First-principles data

HoMoO4Br (space group P-1, triclinic) | r2SCAN (remark: 4f levels left out) | energy above the ground-state hull 0.0 meV per atom | density 5.48 g/cm3
MnH2F6 (space group C2/c, monoclinic) | r2SCAN+U+rVV10 | saturation magnetisation μ_0M_s 0.37 T
NiMoF6 (space group R-3) | r2SCAN+U | on-site magnetic moment m_Ni 1.75 Bohr magnetons | on-site magnetic moment m_Mo -1.11 Bohr magnetons
ZrGeTe (space group P4/nmm) | r2SCAN | orbital-resolved DOS at E_F for Zr 4d (eV⁻¹ per Zr atom) 0.39 | orbital-resolved DOS at E_F for Ge 4s (eV⁻¹ per Ge atom) 0.021 | orbital-resolved DOS at E_F for Ge 4p (eV⁻¹ per Ge atom) 0.13 | orbital-resolved DOS at E_F for Te 5s (eV⁻¹ per Te atom) 0.006 | orbital-resolved DOS at E_F for Te 5p (eV⁻¹ per Te atom) 0.088
strontium-intercalated graphite (SrC6) | r2SCAN | R(450 nm) 52 % | R(550 nm) 62 % | R(633 nm) 73 % | R(650 nm) 75 %
strontium bismuth indium oxide (Sr2BiIn3O8) (space group R3m, rhombohedral) | r2SCAN | formation enthalpy -2.05 eV/atom
HgGe(PO4)2 (space group C2/m, monoclinic) | r2SCAN shifted to the HSE06 gap | long-wavelength refractive index 1.71 | electronic part of the relative permittivity (ε_el) 2.92 | refractive index at 589 nm 1.73 | long-wavelength birefringence 0.095 | birefringence at 589 nm 0.103 | Abbe number (ν_d) 58
rubidium platinum germanide (RbPtGe2) (space group Cmcm, orthorhombic) | r2SCAN | orbital-resolved DOS at E_F for Pt 5d (eV⁻¹ per Pt atom) 0.26 | orbital-resolved DOS at E_F for Ge 4s (eV⁻¹ per Ge atom) 0.044 | orbital-resolved DOS at E_F for Ge 4p (eV⁻¹ per Ge atom) 0.51
Ti10NiSnSb4 (space group I422) | r2SCAN | real part of the dielectric function at 633 nm 1.1 | dielectric loss factor ε″ at 633 nm wavelength 14
CaAu2GeSe4 (space group I222) | r2SCAN+rVV10 shifted to the HSE06 gap | theoretical absorption onset relative to the band gap 0.91 eV | direct absorption onset at α = 10 μm⁻¹ 2.83 eV | α_direct at λ = 589 nm 0.39 per μm | limiting efficiency of a 0.5-micrometre-thick solar cell based on the direct absorption spectrum 12.7 %
intermetallic Y2MgZn3 (space group P-3m1, trigonal) | r2SCAN | orbital-resolved DOS at E_F for Y 4d (eV⁻¹ per Y atom) 1.04 | orbital-resolved DOS at E_F for Zn 3d (eV⁻¹ per Zn atom) 0.012
elpasolite Cs2NaHoCl6 | r2SCAN+rVV10 | bulk-to-shear modulus ratio 1.72 | longitudinal elastic wave velocity (v_l) 3.46 km/s | shear wave velocity 1.98 km/s | average sound velocity 2.20 km/s | characteristic Debye temperature Θ 211 K | minimum lattice thermal conductivity κ_min 0.43 W/(m·K)
strontium gallium sulfide (SrGaS3) (space group P-1, triclinic) | r2SCAN+SOC | valence-band spin splitting 0.00 meV | VB spin-splitting coefficient α 0.00 eV Å | spin-orbit-induced spin splitting in the conduction band 0.00 meV | CB spin-splitting coefficient α 0.00 eV Å
silver phosphide (Ag2P7) (space group C2/m, monoclinic) | r2SCAN | rigidity modulus 35.8 GPa | E-modulus 89.7 GPa | Poisson's ratio 0.25 | density 3.91 g/cm3 | bulk modulus 58.9 GPa | universal anisotropic index 0.47
intermetallic YZn3 (space group Pmmn, orthorhombic) | r2SCAN | mean atomic volume 18.4 Å³ per atom [experimental value: YZn3 (Pnma): volume 18.62 Å³/atom (diffraction)]
Ca6As2PBr3 (space group C2/m) | r2SCAN+SOC | valence-band spin splitting 0.00 meV | VB spin-splitting coefficient α 0.00 eV Å | spin-orbit-induced spin splitting in the conduction band 0.00 meV | CB spin-splitting coefficient α 0.00 eV Å
lithium calcium titanium oxide (Li2CaTiO4) (space group I-42m, tetragonal) | r2SCAN | formation enthalpy -2.93 eV/atom
intermetallic HfNb2Mo (space group Immm, orthorhombic) | r2SCAN | worst-axis resistivity scaling figure of merit ρ_0 × λ 9.64 ×10⁻¹⁶ Ω m²
Tl2TeBr6 (space group P4/mnc) | r2SCAN+rVV10 | bromine 4p occupation number per atom 5.3 | centroid of the occupied Br 4p PDOS (E_VBM = 0) -1.80 eV
intermetallic Pt4CuZn5 (space group P4/mmm, tetragonal) | r2SCAN (remark: metallic, and in good metals electrons carry most of the heat) | bulk-to-shear modulus ratio 2.95 | longitudinal elastic wave velocity (v_l) 4.31 km/s | shear wave velocity 2.08 km/s | average sound velocity 2.34 km/s | characteristic Debye temperature Θ 290 K | minimum lattice thermal conductivity κ_min 0.82 W/(m·K)
ruthenium rhodium phosphide (RuRhP) (space group F-43m, cubic) | r2SCAN | interband part of Im ε(ω) at a photon energy of 3 eV 7.7 | interband part of Im ε(ω) at a photon energy of 5 eV 7.8
cesium thallium copper chloride (CsTlCuCl6) (space group C2, monoclinic) | HSE06 | largest sphere-integrated Cu moment magnitude 0.66 Bohr magnetons
ThSiS (space group I4/mmm) | r2SCAN | average Bader volume of Th 20.7 Å3 | average Bader volume of Si 21.5 Å3 | average Bader volume of S 23.7 Å3
Mg2AuGe (space group P4/mmm) | r2SCAN | ratio of absorption cross-section to particle volume for a small sphere suspended in water at wavelengths of 400 to 700 nm 20 μm²/μm³ | ratio of absorption cross-section to particle volume for a small sphere suspended in water at wavelengths of 700 to 1350 nm 1.5 μm²/μm³